Calculated properties

AM05 predicts that ordered In$_{0.4}$Ga$_{0.6}$P (space group R3m, no. 160) (remark: doubtful: it includes the strain energy of another functional's geometry) has a ΔH$_f$ of -0.30 eV per atom. DFT (PBEsol) gives a 2D sheet of ordered W$_{0.5}$Mo$_{0.5}$S$_2$ a calculated band gap of 1.82 eV. PET-OMat-S (machine-learned potential) predicts that Sn$_3$AlV$_{12}$ (space group Pmmm, no. 47) (at 5 GPa) has a volume per atom of 14.5 Å³/atom. PBE+U gives CoGd$_2$Ge$_2$ (space group C2/m, no. 12) a net spin moment of 2.87 μB per atom. PBE+U gives ordered SrZr$_{0.5}$Ti$_{0.5}$O$_3$ (space group I4/m, no. 87) (remark: doubtful: it includes the strain energy of another functional's geometry) an energy relative to the Amm2 phase of -31.52 meV per atom. PET-OMAD-S (machine-learned potential) predicts that GeSi$_5$ (space group C2/m, no. 12) (+1% uniaxial strain along [010]) has a volume per atom of 20.5 Å³/atom. MACE-MPA-0 (machine-learned potential) predicts that ordered Sc$_{0.5}$Al$_{0.5}$N (space group P3m1, no. 156) has a volume per atom of 12.5 Å³/atom. r2SCAN meta-GGA predicts that hexagonal K₆ZnSe₄ (space group P6₃mc, no. 186) ((0001) biaxial strain, ε = +0.75%) has an effective mass of electrons of 0.32 mₑ. DFT (PBE) predicts that beta-gallium(III) selenide has a volume per atom of 26.2 Å³/atom. As measured, it has a volume of 24.56 Å³/atom (diffraction). PBE+U predicts that Cr$_2$GeO$_5$ (space group Cmc2$_1$, no. 36) has a net spin moment of 0.75 μB per atom. optB88-vdW predicts that trigonal GST (-1% uniaxial strain along [11-20]) has a directional harmonic mean hole mass ⟨1/m$_h$*⟩⁻¹ of 0.086 mₑ, an energy relative to the unstrained structure of 0.605 meV per atom and a σ$_{uniaxial}$ (tensile > 0) of -0.587 GPa. PET-OMAD-S (machine-learned potential) predicts that MoHfLi$_2$O$_6$ (space group R3, no. 146) has a B$_0$ of 109 GPa.